DFT results

In2AlN2As (Cm)
functional: DFT-PBEsol
atomic volume: 17.4 Å3/atom

trigonal ordered Sc0.5Al0.5N (P3m1, No. 156), neutral N vacancy (next to 3 Al and 1 Sc), 36-atom cell
functional: DFT-PBEsol
total magnetic moment per cell: 0.999 μB
largest single-site spin moment (m_max): 0.173 μB

trigonal ordered WS0.75Se1.25 (P3m1, No. 156), neutral W vacancy (site 2 of 4), 36-atom cell
functional: PBE+rVV10L
calculated electronic gap between occupied and empty levels: 0.000 eV

BN (P-6m2), sheet, 4 layers
functional: DFT-HSE06
calculated direct band gap: 5.854 eV
experiment: BN (hexagonal (h-BN), P63/mmc): smallest direct gap = 6.45 eV (film, doped, 300 K, photocurrent excitation spectroscopy)

trigonal VS2 (P-3m1, No. 164)
functional: LDA (VWN)
N(E) within ~0.2 eV of EF: 0.683 states/eV per atom
avg. Fermi velocity vF: 3.444 10⁵ m/s

alpha-cristobalite SiO2(100), 5.0 Å film
functional: PBE+D3(BJ)
remark: doubtful: it includes the strain energy of another functional's geometry
γ_surf: 0.77 J/m2
experiment: SiO2 (phase not stated): mean surface energy = 0.307 J/m² (silica)

Ru, (001)-oriented film, about 10 Å thick, with Co for the outermost Ru
functional: DFT-PBE
average distance from each atom to its closest neighbor: 2.546 Å
thickness d from the bottommost to the topmost atom: 7.115 Å
dNN between a substituted site and the rest of the film: 2.510 Å

orthorhombic NiPtV(110) (Pmmm, No. 47), 4.3 Å film
functional: DFT-PBEsol
electron work function: 4.96 eV

rhombohedral Ge3C (R3m, No. 160)
functional: GFN1-xTB (tight binding)
N(E) within ~0.4 eV of EF: 0.115 states/eV per atom

trigonal Si5C3 (P3m1, No. 156)
functional: TPSS
remark: doubtful: it includes the strain energy of another functional's geometry
mixing energy relative to C and Si in the P63/mmc structure: 47.83 meV atom⁻¹

B1 LaAs(001), 12.4 Å film
functional: DFT-PBE
electron work function: 3.70 eV

tetragonal CuO(101) (P4_2/mmc, No. 131), 5.1 Å film
functional: SevenNet-l3i5 (machine-learned potential)
γ_surf: 0.50 J/m2

rhombohedral ordered Ga0.5Al0.5N (R3m, No. 160), Sn replacing Ga (site 2 of 4), 25% Sn
functional: DFT-r2SCAN
remark: doubtful: the moment doesn't fit the electron count, so bands are partly filled on this k-mesh
total magnetic moment per cell: 0.827 μB
largest single-site spin moment (m_max): 0.194 μB

Mg2HgZnSe4 (Cm), (010) surface, 4.2 Å film
functional: DFT-PBEsol
calculated direct band gap: 2.338 eV

PbO, Al replacing Pb in a sheet, 25% Al
functional: PBE+D3(BJ)
remark: doubtful
valence band maximum below the vacuum level: 2.67 eV

monoclinic PdPtTe4(010) (P2_1/c, No. 14), 13.5 Å film
functional: DFT-PBEsol
average distance from each atom to its closest neighbor: 2.687 Å
extent of the slab's atomic coordinates along the surface normal: 11.71 Å
shortest interatomic contact: 2.653 Å

orthorhombic ordered Zr0.5Ti0.5C(010) (Pmmn, No. 59), 6.8 Å film
functional: DFT-PBE
electron work function: 4.05 eV

rhombohedral TiMg2GeO6 (R3, No. 146)
functional: DFT-PBE
a: 5.065 Å
c-axis lattice parameter: 13.94 Å

tetragonal Zr2SrBaO6 (I4mm, No. 107)
functional: rigid-ion Morse (force field)
remark: doubtful
shear modulus (VRH average): 102.7 GPa
Hill-averaged Young's modulus: 259.0 GPa
maximum phonon frequency at Γ (simulation cell): 954.3 cm⁻¹
VRH Poisson's ratio: 0.261
longitudinal sound speed in the polycrystalline material: 7.446 km s⁻¹
transverse wave speed cT in a polycrystalline solid: 4.233 km s⁻¹

tetragonal WSi2 (I4/mmm), (110) surface, 13.6 Å film
functional: DFT (LDA)
remark: doubtful: it includes the strain energy of another functional's geometry
γ_surf: 2.73 J/m2

cubic RuO2 (Pa-3, No. 205), Cl replacing O, 1 in 16
functional: DFT-r2SCAN
remark: doubtful: the average over energy may be far from the value at the Fermi level itself, and can even change the other way
N(E) within ~0.4 eV of EF: 0.477 states/eV per atom

trigonal SnO2(0001) (P3_221, No. 154), 12.5 Å film
functional: DFT-PBE
EA: 5.50 eV
experiment: SnO2 (P42/mnm): electron affinity = 4.8 eV

AlGa3As2P2 (Cmm2)
functional: DFT-PBE
atomic volume: 22.5 Å3/atom

rhombohedral AuAg (R-3m, No. 166), Cu replacing Ag, 1 in 16
functional: DFT-PBEsol
substitution energy: 0.26 eV

orthorhombic NbWO4(010) (Cmmm, No. 65), 14.1 Å film
functional: DFT-PBE
electron work function: 4.79 eV

ilmenite NiTiO3 (R-3), (0001) surface, 4.6 Å film
functional: PBEsol+U
valence band maximum below the vacuum level: 2.62 eV

Li3As (P6/mmm), (11-20) surface, 6.8 Å film
functional: HSE06@PBE
calculated direct band gap: 1.571 eV

rhombohedral ordered AlP0.75As0.25 (R3m, No. 160), Ge replacing Al (site 3 of 4), 1 in 16
functional: DFT-PBE
substitution energy: 1.86 eV

rhombohedral Hf4C3N(11-20) (R-3m, No. 166), 6.6 Å film
functional: DFT (LDA)
remark: doubtful: it includes the strain energy of another functional's geometry
γ_surf: 3.71 J/m2

monoclinic ZrGeSi4N8 (Pm, No. 6)
functional: PBE0@PBE
calculated E_gap: 4.71 eV

trigonal Al2GaP2As (P3m1, No. 156)
functional: revPBE+D3(BJ)
remark: doubtful: it includes the strain energy of another functional's geometry
E_f: -0.42 eV/atom

monoclinic ScSb3Se2Te4 (Pm, No. 6)
functional: PBE+D3(BJ)
average interlayer spacing: 9.779 Å